Y3SeS2 in #164 by HSE06 => calculated VBM–CBM gap 0.0 eV
L12 Ir3Sc in #221 by PBEsol => minimum optical phonon frequency ω_min at the Γ point (imaginary modes negative) 129.7 cm-1
KRb3Mg4Bi4 intermetallic in #107 by PBEsol0 => calculated VBM–CBM gap 1.5 eV
zirconium tungsten carbide (ZrWC) in #189 by HSE06 => density of states N(E) averaged over approximately EF ± 0.2 eV 0.605 states/eV per atom
barium tantalum selenide (BaTa2Se6) in #162 by HSE06 => density 5.927 g cm⁻³, mean distance to the closest neighbouring atom 2.649 Å, lattice constant a 6.730 Å, c-axis length 6.949 Å, ⟨d⟩ from the Se site to its 2 NNs 2.563 Å
CoLaBN in #129 by mBEEF (remark: doubtful: it includes the strain energy of another functional's geometry) => ΔEf -1.0 eV per atom
Sr4TeSI2 in P2/m by PET-OMat-S (machine-learned potential) (remark: without LO-TO splitting) => highest-frequency Γ mode without LO–TO splitting 207 cm-1
Cs3ClBr2 in #164 by r²SCAN => ΔEf -2.2 eV per atom
silver calcium tin chloride (Ag2CaSnCl6) in #146 by DD-RSH-CAM => calculated VBM–CBM gap 5.6 eV
Cd2Mg2STe3 in #8 by PET-OMAD-S (machine-learned potential) => volume 31 Å3/atom
scandium niobium oxide (ScNbO4) in #15 by HSE06 => calculated min. direct gap 5.006 eV [measured: ScNbO4 (P2/c): optical gap = 4.8 eV (from a fit with excitons, not a Tauc plot, at room temperature, by diffuse reflectance, on a powder)]
CaGeP2O8 in #12, using the CaSnP2O8 cell parameters by TPSSh => calculated VBM–CBM gap 4.9 eV
Au2CaSiSe2Te2 in C2 by rev-vdW-DF2 (remark: doubtful: the cell's symmetry or starting geometry may have kept it from a lower structure) => volume 27 Å3/atom
Heusler SnPd2Ti in #225 by vdW-DF3-opt2 => volume 17 Å3/atom
MoSSe in #8, +0.75% equibiaxial strain in (100) by GFN1-xTB (tight binding) (remark: doubtful: it relaxed to a cell whose proportions differ from the given one's by over 8%) => volume 19 Å3/atom
Pd2PtSn intermetallic in #123 by MACE-MPA-0 (machine-learned potential) => K0 164 GPa
epsilon-In2S3, +3% shear deformation between [0001] and [1-100] by DD-r2SCANH => calculated VBM–CBM gap 1.8 eV [measured: unstrained In2S3 (beta, tetragonal, I41/amd): band gap = 2.0 eV (single crystal, optical absorption)]
SbOBr in P4/nmm by PBEsol => volume 20 Å3/atom
cadmium tin arsenide (CdSn2As2) in #166 by PBEsol (remark: without LO-TO splitting) => highest-frequency Γ mode without LO–TO splitting 177 cm-1
Cu3AsS4 in #121, +3% uniaxial strain parallel to [100] by MACE-MPA-0 (machine-learned potential) => minimum optical phonon frequency ω_min at the Γ point (imaginary modes negative) 76.84 cm-1
3C-SiC in #216, +2.25% shear deformation between [110] and [001] by r2SCAN+D4 => calculated min. direct gap 4.895 eV [measured: unstrained SiC (cubic, F-43m): smallest direct gap = 6.0 eV (300 K)]
AlSb in P42/mnm, -1% uniaxial strain along [110] by HSE06 => calculated min. direct gap 1.453 eV, ΔE vs. the undeformed cell 0.543 meV/atom, uniaxial stress (tension positive) -0.542 GPa [measured: unstrained AlSb (zincblende, F-43m): smallest direct gap = 2.22 eV (298 K, electroreflectance)]
PSF3 in #31, P = 1 GPa by r2SCAN+D4 => volume 17 Å3/atom
Zn2Pb2STe3 in #6 by WC (remark: doubtful: it includes the strain energy of another functional's geometry) => ΔEf -0.3 eV per atom
V4CrFe intermetallic in #123, -1% equibiaxial strain in (001) by PET-OMAD-S (machine-learned potential) => ΔE vs. the undeformed cell 2.935 meV/atom, mean biaxial stress (tension positive) -3.956 GPa
chalcopyrite ZnSnN2 in I-42d by r²SCAN => volume 13 Å3/atom
Na2PbGeSe4 in Cm, +2.25% biaxial strain in the (010) plane by SevenNet-l3i5 (machine-learned potential) (remark: without LO-TO splitting) => highest-frequency Γ mode without LO–TO splitting 253 cm-1
BaMgPd2Al2 intermetallic in #164 by PET-MAD-S 1.6 (machine-learned potential) => VRH shear modulus G 27.52 GPa, Hill-averaged Young's modulus 71.48 GPa, elastic constant C11 119.5 GPa, elastic constant C12 49.18 GPa, elastic constant C13 31.29 GPa, elastic constant C33 84.00 GPa
K2TeCl4I2 in I4/m by PBEsol => K0 9 GPa
MgCN2 in #166, P = 8 GPa by r²SCAN => calculated VBM–CBM gap 4.1 eV
lutetium aluminum tantalum oxide (LuAlTa2O8) in #65 by HSE06 => ΔEf -3.1 eV per atom
NiFePt2Ca4N2 in #139, -1.6% equibiaxial strain in (001) by PBEsol => volume 16 Å3/atom